- Ag2 Ge1 S3(100) (Cmc21), 11.7 Å thick layer: PBEsol electron affinity 4.53 eV
- Hf1 O8 Sn3 (C222), silicon-on-tin substitution (Si_Sn) (site 2 of 2), 1 out of 12: r2SCAN energy of substitution -1.68 eV
- Ba3 O7 Ti2 (Fmm2), nitrogen-on-oxygen substitution (N_O) (site 3 of 3), 1 out of 14: r²SCAN0 (remark: doubtful) theoretical largest energy gap near the Fermi level 1.325 eV
- KLuS2 (C2/m), P substituting for S, under -1.5% of biaxial strain in the (10-10) plane, 1 in 18: r²SCAN0 (remark: doubtful) theoretical largest energy gap near the Fermi level 1.740 eV [lab value: KLuS2 (R-3m): optical gap 4.03 eV (at room temperature, by photoluminescence excitation, on Eu-doped single-crystalline platelets)]
- Bi1 Br2 O2 Sb1, two-dimensional (2D) nanosheet: rSCAN ionization potential (IP) 7.06 eV
- Au1 Mg5 (R32): PET-MAD-S 1.6 (machine-learned potential) formation energy -0.19 eV atom⁻¹
- InGa3B2P6 (C2): PBEsol average electron effective mass 0.48 m_e
- Cd2 Se3 Zn1(100) (I-4m2), 4.3 Å thick layer: PBE ionization potential (IP) 5.70 eV
- CsRbSiBrI5 (Imm2), (010) surface, 11.9 Å film: HSE06@PBE theoretical band gap 1.13 eV
- WMoS2Se2 (P-6m2), neutral W-on-Se antisite, 24-atom cell: rev-vdW-DF2 theoretical largest energy gap near the Fermi level 0.356 eV, theoretical energy gap between occupied and unoccupied states 0.000 eV [lab value: WMoS2Se2 (alloy, P63/mmc): optical gap 1.74 eV (nanostructure, UV-Vis absorbance)]
- Mg1 O2 Pb1(100) (P4/nmm), 4.0 Å thick layer: LAK (remark: doubtful: it includes the strain energy of another functional's geometry) specific surface energy 0.78 J m-2
- Hf1 Mo2 Si4 Ti1(100) (C2/m), 18.8 Å thick layer: PET-OMat-S (machine-learned potential) specific surface energy 2.04 J m-2